DFT results

Hf4MnFe3 in P4/mmm, no. 123 / HSE / N(E) within ~0.2 eV of EF: 0.223 states/eV per atom / spin polarization ratio near the Fermi energy: -43.28 % / maximum local spin moment: 1.151 μ_B
Sc5SeTe4 in R-3m, no. 166 / MS-PBEl / N(E) within ~0.2 eV of EF: 0.699 states/eV per atom
Ga2S3 in Cm, +1.6% uniaxial strain along [001] / MACE-MPA-0 (machine-learned potential) / average volume per atom: 25 Å³ per atom; vs measured: unstrained Ga2S3 (Cc): volume 21.34 Å³/atom (294 K, diffraction)
In3Ga4AlN8 in Pm, no. 6 / mBJ / harmonic mean of the directional hole effective masses: 0.621 m_0 / 50th-percentile optical transition energy: 8.102 eV
PtIr2Ge4 in R-3m, no. 166 / HISS / calculated electronic band gap: 0.0 eV
HgZn3Se3Te in Imm2, no. 44 / GW (G0W0@r²SCAN) / calculated minimum vertical band gap: 1.054 eV
TaO2 in I4_1/a, no. 88 / HSEsol / electron effective mass m*: 1.10 m_0
SnSi4CGe4 in I-4m2, +6.75% shear strain between [110] and [001] / r²SCAN / N(E) within ~0.2 eV of EF: 0.138 states/eV per atom / strain energy: 19.10 meV atom⁻¹ / shear stress τ: 4.539 GPa
Cu7AuIn in Imm2, no. 44 / r²SCAN / heat of formation: 0.0 eV/atom
TiWNiSi3 in Amm2, no. 38 / HSE (remark: doubtful: it includes the strain energy of another functional's geometry) / heat of formation: -0.3 eV/atom
KMg4Bi3 in P4/mmm, no. 123 / WC / average volume per atom: 32 Å³ per atom
La3Au2Sn4 in C2/m / r²SCAN / N(E) within ~0.2 eV of EF: 0.466 states/eV per atom / GH: 32.76 GPa / E_Hill: 84.30 GPa / ν_VRH: 0.287 / longitudinal sound speed in the polycrystalline material: 3.609 km s⁻¹ / polycrystalline transverse sound velocity: 1.973 km s⁻¹